Compound  Symmetry  System  Functional  Remark  Result  experimental value
MgScCrS4  No. 74  -  LAK  -  maximum local spin moment 3.014 μ_B  -
parahibbingite (H3Fe2O3Cl)  -  -  r2SCAN  -  maximum local spin moment 3.598 μ_B  -
alpha-NiMoO4  -  Li_{Mo} defect (site 1 of 2), substituted fraction x = 1/4  HSE06  doubtful  maximum local spin moment 1.699 μ_B  -
LiHFeAsO5  No. 2  -  r2SCAN+rVV10  not the ground state  maximum local spin moment 4.137 μ_B  -
Ba2TbSbO6  No. 225  -  PBEsol+SOC  -  maximum local spin moment 5.724 μ_B; maximum absolute site-resolved orbital moment m_orb 1.168 μ_B  -
Cs2RbFeF6  No. 225  -  LDA  -  maximum local spin moment 4.276 μ_B  -
AuCoF6  No. 2  sheet, number of layers: 3  rVV10  -  maximum local spin moment 2.875 μ_B  -
(11-20)-oriented KUF6 surface  No. 148  7.7 Å thick film  LDA+U  -  maximum local spin moment 0.826 μ_B  -
Ti2AgAl3  No. 166  -  r2SCAN+SOC  doubtful  maximum local spin moment 0.699 μ_B  -
(100)-oriented FePtCu surface  No. 44  4.0 Å thick film  HSE06  doubtful: the result may have an error that comes from the set-up or the analysis  maximum local spin moment 3.470 μ_B  -
(100)-oriented Cu2MnSiS4 surface  No. 121  10.6 Å thick film  PBEsol  -  maximum local spin moment 3.959 μ_B  -
CaMnF6  No. 12  -  LDA  -  maximum local spin moment 2.784 μ_B  -
GdFeO3-type YTiO3  -  -  r2SCAN+D3(BJ)  -  maximum local spin moment 0.712 μ_B  ordered moment 0.753 μB (for Ti, 2 K, neutron powder diffraction)
Co2Ni3Al2  No. 12  -  HSE06  doubtful: the cells may be in different spin or electronic states, so their differences needn't come from the stated change  maximum local spin moment 2.027 μ_B  -
Ba2V3O9  No. 4  Hf_{V} defect (site 3 of 3), substituted fraction x = 1/6  HSE06  doubtful: differences from other cells or methods may come from unequal k-meshes, smearings or other settings  maximum local spin moment 0.836 μ_B  -
SrCa5S6  No. 12  As_{S} defect (site 2 of 2), substituted fraction x = 1/24  PBEsol  doubtful: two programs disagree under PBEsol  maximum local spin moment 0.473 μ_B  -